First-principles data

* tetragonal GeHf<sub>5</sub>N<sub>8</sub> in I-4: PW91 average electron effective mass 1.10 m_0
* rhombohedral Nb<sub>3</sub>Ti<sub>2</sub>N<sub>5</sub> in R-3m, under biaxial strain of +1% in the (11-20) plane: DFT (PBE) out-of-plane strain normal to (11-20) -0.777 %
* rhombohedral lutetium(III) oxide (Lu<sub>2</sub>O<sub>3</sub>) in R3m: hybrid DFT (HSE06) computed E<sub>g</sub> 4.36 eV [experimental value: Lu2O3 (Ia-3): band gap 5.5 eV]
* orthorhombic In<sub>3</sub>Ag<sub>5</sub>Sb<sub>4</sub> in Pmm2, under biaxial strain of -0.8% in the (001) plane: MACE-MPA-0 (machine-learned potential) energy relative to the unstrained structure 0.459 meV per atom, average in-plane stress (tensile positive) -0.388 GPa
* In6SbBi5 in Pmm2, +2% biaxial strain in the (001) plane, other dimensions held: DFT (PBE) (remark: doubtful) D(E) averaged from about 0.4 eV below to about 0.4 eV above E<sub>F</sub> 0.339 states/eV per atom
* trigonal AlGa<sub>2</sub>As<sub>3</sub> in P3m1, fixed Ga<sub>2</sub>AlP<sub>3</sub> cell: GW (G0W0@PBEsol) computed E<sub>g</sub> 1.56 eV
* 2H-SiC in P63mc, +1.5% biaxial strain in the (0001) plane, other dimensions held: DFT (PBEsol) lowest zone-centre optic mode frequency (negative when imaginary) 253.0 cm⁻¹
* tetragonal zirconium orthogermanate (ZrGeO<sub>4</sub>) in I-4m2: PBEsol+U average volume per atom 12.7 A^3/atom [experimental value: ZrGeO4 (I41/a): volume 10.41 Å³/atom (diffraction)]
* tetragonal LiNaB<sub>2</sub>O<sub>4</sub> in I-4, I-4-type order, 100% pairs of dissimilar atoms: HSE03 computed E<sub>g</sub> 8.39 eV
* tetragonal TaK<sub>2</sub>SbO<sub>6</sub> in P4/mmm: rSCAN (remark: doubtful) hole conductivity effective mass (directional harmonic mean) 1.223 m_0
* L10 FePt in P4/mmm, +0.8% biaxial strain in the (001) plane: DFT (PBE) lowest zone-centre optic mode frequency (negative when imaginary) 155.9 cm⁻¹
* indium tribromide (InBr<sub>3</sub>), 2D slab: rSCAN (remark: doubtful) hole conductivity effective mass (directional harmonic mean) 1.024 m_0
* cubic SnAuZnLi in F-43m, pressurized to 6 GPa: optB86b-vdW average volume per atom 16.5 A^3/atom
* NaV2O5 in Pmmn: DFT (PBEsol) average volume per atom 12.3 A^3/atom [experimental value: volume 12.25 Å³/atom (295 K, diffraction)]
* Ti2CuAl in P4/mmm: MACE-MPA-0 (machine-learned potential) polycrystalline shear modulus in the Voigt-Reuss-Hill approximation 51.50 GPa, isotropic Young's modulus in the Voigt–Reuss–Hill (VRH) scheme 134.8 GPa, elastic stiffness c11 150.0 GPa, elastic stiffness c12 90.20 GPa, elastic stiffness c13 103.3 GPa, elastic stiffness c33 167.3 GPa
* monoclinic Al<sub>5</sub>GaP<sub>5</sub>N in Cm: DFT (PBE) E<sub>form</sub> -0.57 eV/atom
* cubic cadmium(II) telluride: GW (G0W0@PBEsol) computed minimum direct band gap 1.293 eV [experimental value: band gap 1.5 eV (sphalerite, at Γ)]
* orthorhombic elemental tin (Sn) in Imma: DFT (PBEsol) D(E) averaged from about 0.4 eV below to about 0.4 eV above E<sub>F</sub> 0.480 states/eV per atom
* AlBN2, sheet: RPBE+D3 electron affinity (EA) 1.90 eV
* Li4Ti2SiGeO10 in P-4m2, +3.6% biaxial strain in the (001) plane, other dimensions held: DFT (PBEsol) average electron effective mass 2.75 m_0
* orthorhombic LaBCO (Ba<sub>2</sub>LaCu<sub>3</sub>O<sub>7</sub>) in Pmmm, -1% axial strain in the [001] direction: PET-MAD-S 1.6 (machine-learned potential) average volume per atom 13.6 A^3/atom
* hexagonal AlTa in P-6m2: DFT (r2SCAN) lowest zone-centre optic mode frequency (negative when imaginary) 175.9 cm⁻¹
* monoclinic Ge<sub>2</sub>Si in C2/m, under biaxial strain of +0.5% in the (010) plane: PET-OMAD-S (machine-learned potential) average volume per atom 21.9 A^3/atom
* MoSSe, 2D slab, isotropic in-plane strain of +1%: PET-OMat-S (machine-learned potential) (remark: without LO-TO splitting) highest Γ-point phonon frequency 427 cm⁻¹
* BaSrRu2O6 in Imm2, at 10 GPa: DFT (PBEsol) average volume per atom 11.7 A^3/atom
* monoclinic Sb<sub>6</sub>S<sub>2</sub>Se<sub>3</sub>Te<sub>4</sub> in Cm: PET-OMat-S+D3(BJ) (machine-learned potential) (remark: without LO-TO splitting) highest Γ-point phonon frequency 201 cm⁻¹
* orthorhombic ZnCuTe<sub>2</sub> in Pmc2<sub>1</sub>: SevenNet-l3i5 (machine-learned potential) polycrystalline shear modulus in the Voigt-Reuss-Hill approximation 8.61 GPa, isotropic Young's modulus in the Voigt–Reuss–Hill (VRH) scheme 24.28 GPa
* monoclinic NiPd<sub>2</sub>CoGe<sub>4</sub> in Pm, pressurized to 12 GPa: DFT (r2SCAN) D(E) averaged from about 0.2 eV below to about 0.2 eV above E<sub>F</sub> 0.262 states/eV per atom
* orthorhombic Ti<sub>2</sub>CN in Pmmn, +1.6% axial strain in the [100] direction: DFT (PBEsol) D(E) averaged from about 0.2 eV below to about 0.2 eV above E<sub>F</sub> 0.286 states/eV per atom, energy relative to the unstrained structure 3.597 meV per atom, uniaxial normal stress (compression negative) 7.631 GPa
* monoclinic Ge<sub>3</sub>Sn<sub>3</sub>N<sub>8</sub> in Pm: PET-OMat-S (machine-learned potential) E<sub>form</sub> 0.16 eV/atom
* HfSnSi2O8 in I-4m2: DFT (PBE) average electron effective mass 0.42 m_0
* orthorhombic NiPdPtFe in Cmmm: AM05 computed E<sub>g</sub> 0.00 eV